Computed values

| Compound | Space group | Case | Theory | Remark | Result | experimental value |
|---|---|---|---|---|---|---|
| ordered Ba0.5Sr0.5 | Pm-3m, cubic | - | AM05 | - | D(E) averaged from about 0.2 eV below to about 0.2 eV above EF 1.414 states/eV per atom; ⟨vF⟩ 2.611 10⁵ m/s | - |
| CoIr2Si6 | P-3m1, trigonal | - | r2SCAN | - | D(E) averaged from about 0.2 eV below to about 0.2 eV above EF 0.314 states/eV per atom | - |
| PdSi2 | Fm-3m, cubic | keeping the PdAl2 lattice | r2SCAN | - | D(E) averaged from about 0.2 eV below to about 0.2 eV above EF 0.308 states/eV per atom; ⟨vF⟩ 8.453 10⁵ m/s | - |
| Y2ZnGa3 | P3m1, trigonal | - | HSEsol+SOC | - | D(E) averaged from about 0.2 eV below to about 0.2 eV above EF 0.394 states/eV per atom | - |
| Pt2RhCu3 | P4/mmm, tetragonal | - | HISS | - | D(E) averaged from about 0.2 eV below to about 0.2 eV above EF 0.297 states/eV per atom; spin polarization near EF -14.81 %; highest spin moment of any atom 1.539 Bohr magnetons | - |
| Fe2Ni | Cmmm, orthorhombic | - | vdW-DF2 | - | D(E) averaged from about 0.2 eV below to about 0.2 eV above EF 1.067 states/eV per atom; spin polarization near EF -51.91 %; highest spin moment of any atom 2.560 Bohr magnetons | - |
| NbNiAg | P63/mmc, hexagonal | - | PBEsol | - | D(E) averaged from about 0.2 eV below to about 0.2 eV above EF 0.848 states/eV per atom | - |
| ReRuRhGe | F-43m, cubic | - | WC | - | D(E) averaged from about 0.2 eV below to about 0.2 eV above EF 1.832 states/eV per atom; ⟨vF⟩ 1.813 10⁵ m/s | - |
| TaAl2 | P6/mmm, hexagonal | - | r2SCAN | - | D(E) averaged from about 0.2 eV below to about 0.2 eV above EF 0.692 states/eV per atom; ⟨vF⟩ 3.717 10⁵ m/s | - |
| Sn2AsSe | R-3m | - | PBEsol | - | D(E) averaged from about 0.2 eV below to about 0.2 eV above EF 0.557 states/eV per atom; ⟨vF⟩ 6.846 10⁵ m/s | - |
| TiV2C2 | Immm, orthorhombic | - | r2SCAN | - | D(E) averaged from about 0.2 eV below to about 0.2 eV above EF 0.379 states/eV per atom; orientationally averaged unscreened plasma frequency 3.678 eV; product of resistivity and electron mean free path, averaged over directions 15.38 10⁻¹⁶ Ω m² | - |
| CaZn2AlSi | Imm2, orthorhombic | - | r2SCAN+rVV10 | - | D(E) averaged from about 0.2 eV below to about 0.2 eV above EF 0.189 states/eV per atom | - |
| WMo2Ru5 | Fmm2, orthorhombic | - | r2SCAN+SOC | - | D(E) averaged from about 0.2 eV below to about 0.2 eV above EF 0.729 states/eV per atom | - |
| Gd3RhZn2 | P4/mmm, tetragonal | - | PBEsol+U | - | D(E) averaged from about 0.2 eV below to about 0.2 eV above EF 0.656 states/eV per atom; spin polarization near EF -1.00 %; highest spin moment of any atom 7.059 Bohr magnetons | - |
| Ga5N2AsSb2 | R3m | - | vdW-DF | - | D(E) averaged from about 0.2 eV below to about 0.2 eV above EF 0.152 states/eV per atom | - |
| NbTaRuC | P-6m2, hexagonal | - | optB88-vdW | - | D(E) averaged from about 0.2 eV below to about 0.2 eV above EF 0.638 states/eV per atom | - |
| TiReSeTe3 | P3m1, trigonal | - | LDA (VWN) | - | D(E) averaged from about 0.2 eV below to about 0.2 eV above EF 0.642 states/eV per atom | - |
| Ti3Mg2 | R-3m, rhombohedral | - | HSE06 | - | D(E) averaged from about 0.2 eV below to about 0.2 eV above EF 0.707 states/eV per atom; spin polarization near EF 4.61 %; highest spin moment of any atom 1.066 Bohr magnetons | - |
| YAuC2 | Amm2, orthorhombic | keeping the YRhC2 lattice | HISS | - | D(E) averaged from about 0.2 eV below to about 0.2 eV above EF 0.177 states/eV per atom; ⟨vF⟩ 6.642 10⁵ m/s | - |
| Zr4GaGeC2 | P-6m2, hexagonal | - | HSE06 | - | D(E) averaged from about 0.2 eV below to about 0.2 eV above EF 0.280 states/eV per atom; polycrystalline shear modulus in the Voigt-Reuss-Hill approximation 101.6 GPa; isotropic Young's modulus in the Voigt–Reuss–Hill (VRH) scheme 247.7 GPa; C11 286.4 GPa; C12 80.12 GPa; C13 82.05 GPa | - |
| Nb3Bi | Pm-3n, cubic | - | r2SCAN+rVV10 | - | D(E) averaged from about 0.2 eV below to about 0.2 eV above EF 0.366 states/eV per atom | - |
| TaB2 | R-3m, rhombohedral | - | PBEsol | - | D(E) averaged from about 0.2 eV below to about 0.2 eV above EF 0.398 states/eV per atom; ⟨vF⟩ 5.790 10⁵ m/s; polycrystalline shear modulus in the Voigt-Reuss-Hill approximation 181.0 GPa; isotropic Young's modulus in the Voigt–Reuss–Hill (VRH) scheme 442.9 GPa; C11 438.6 GPa; C12 169.0 GPa | TaB2 (P6/mmm): shear modulus 228 GPa (powder), Young's modulus 478 GPa (ceramic, 298 K, extrapolated to zero porosity) |
| TaAgGa | P4/nmm, tetragonal | keeping the VAgGa lattice | r2SCAN+SOC | - | D(E) averaged from about 0.2 eV below to about 0.2 eV above EF 0.504 states/eV per atom | - |
| PdAl2 | Fm-3m, cubic | (001)-plane biaxial strain: +2.4% | optB88-vdW | - | D(E) averaged from about 0.2 eV below to about 0.2 eV above EF 0.400 states/eV per atom; ⟨vF⟩ 10.33 10⁵ m/s; total energy per atom referenced to zero strain 7.937 meV per atom; mean in-plane stress (negative in compression) 2.935 GPa | - |
| hexagonal Sb2Te | P-3m1 | -0.75% biaxial strain in the (10-10) plane | vdW-DF-cx | - | D(E) averaged from about 0.2 eV below to about 0.2 eV above EF 0.082 states/eV per atom; total energy per atom referenced to zero strain 0.777 meV per atom; mean in-plane stress (negative in compression) -0.398 GPa | - |
| PdIn | R-3m, rhombohedral | - | LDA | - | D(E) averaged from about 0.2 eV below to about 0.2 eV above EF 0.361 states/eV per atom; ⟨vF⟩ 8.602 10⁵ m/s; ΔE (vs. P213 phase) 146.0 meV per atom | - |
| Al4NPAs2 | P-42m, tetragonal | +2% biaxial strain parallel to (001), zero out-of-plane strain | PBEsol | - | D(E) averaged from about 0.2 eV below to about 0.2 eV above EF 0.043 states/eV per atom; total energy per atom referenced to zero strain 9.358 meV per atom; mean in-plane stress (negative in compression) 3.923 GPa | - |
| SrAgLaIn | P4mm, tetragonal | keeping the SrMgLaIn lattice | PBEsol | - | D(E) averaged from about 0.2 eV below to about 0.2 eV above EF 0.831 states/eV per atom; orientationally averaged unscreened plasma frequency 2.970 eV; ħω_p,ab 3.336 eV; ħω_p,c 2.052 eV; product of resistivity and electron mean free path, averaged over directions 19.18 10⁻¹⁶ Ω m²; resistivity–mean free path product in the basal plane 15.26 10⁻¹⁶ Ω m² | - |
| BaCuSn | P4/nmm, tetragonal | keeping the CaCuSn lattice | HISS+SOC | doubtful | D(E) averaged from about 0.2 eV below to about 0.2 eV above EF 0.459 states/eV per atom | - |
| Sn2ZnN | P63/mmc, hexagonal | keeping the Ti2ZnN lattice | r2SCAN | - | D(E) averaged from about 0.2 eV below to about 0.2 eV above EF 0.298 states/eV per atom | - |
| BaCd2 | P6/mmm, hexagonal | - | PBEsol | - | D(E) averaged from about 0.2 eV below to about 0.2 eV above EF 0.749 states/eV per atom; polycrystalline shear modulus in the Voigt-Reuss-Hill approximation 11.34 GPa; isotropic Young's modulus in the Voigt–Reuss–Hill (VRH) scheme 29.55 GPa; C11 64.55 GPa; C12 29.26 GPa; C13 21.99 GPa | - |
| phi-AgIn2 | - | (001)-plane biaxial strain: -2% | r2SCAN | - | D(E) averaged from about 0.2 eV below to about 0.2 eV above EF 0.363 states/eV per atom; mean in-plane stress (negative in compression) -2.125 GPa | - |